Computed values

| compound | symmetry | case | measured | theory | cell volume per atom [Å3/atom] |
|---|---|---|---|---|---|
| tetragonal Mn2Ga5 | P4/mbm, no. 127 | under biaxial strain of +1.2% in the (110) plane | unstrained Mn2Ga5 (P4/mbm): volume = 15.19 Å³/atom (293 K, diffraction) | DFT-PBEsol | 14 |
| Ce3Ni2B2N3 | I4/mmm | -0.5% biaxial strain in the (001) plane | unstrained Ce3Ni2B2N3 (I4/mmm): volume = 13.01 Å³/atom (diffraction) | DFT (r2SCAN) | 13 |
| half-Heusler ErNiBi | F-43m, no. 216 | - | - | PET-OMat-S (machine-learned potential) | 22 |
| orthorhombic Sc3Li4Si4 | Immm, no. 71 | - | - | DFT (r2SCAN) | 16 |
| rhombohedral In3Ga4P6As | R3m, no. 160 | - | - | MACE-MPA-0 (machine-learned potential) | 24 |
| Ti4Ru2Fe4Ir2Zn3Ga | Fmm2 | - | - | SevenNet-0 (machine-learned potential) | 14 |
| Na6Si2O7 | P2/c | - | - | PET-MAD-S 1.6 (machine-learned potential) | 13 |
| C12H14N2O2Se4 | P21/c | - | - | rVV10 | 11 |
| monoclinic Ba2UP2O10 | C2/m, no. 12 | under biaxial strain of +2.25% in the (100) plane | unstrained Ba2UP2O10 (C2/m): volume = 15.35 Å³/atom (293 K, diffraction) | DFT-PBEsol | 16 |
| orthorhombic ZrCoGe | Pnma, no. 62 | uniaxial strain ε = -2% along [010] | - | DFT (r2SCAN) | 15 |
| tetragonal cobalt hexafluorozirconate | I4/m, no. 87 | - | CoZrF6 (R-3): volume = 15.07 Å³/atom (diffraction) | DFT (r2SCAN) | 16 |
| orthorhombic Ag2SiSe2S | Cmc2_1, no. 36 | - | - | MACE-MPA-0 (machine-learned potential) | 24 |
| hexagonal nickel carbide | P6_322, no. 182 | under biaxial strain of +1.5% in the (10-10) plane | - | hybrid DFT (HSE06) | 10 |
| tetragonal Mg2Sc2Hf | I4/mmm, no. 139 | - | - | DFT (r2SCAN) | 23 |
| tetragonal HgTa2O6 | P4_2/mnm, no. 136 | under biaxial strain of +3% in the (001) plane | - | DFT (r2SCAN) | 13 |
| Mn2InGa | P4/mmm | - | - | SevenNet-l3i5 (machine-learned potential) | 15 |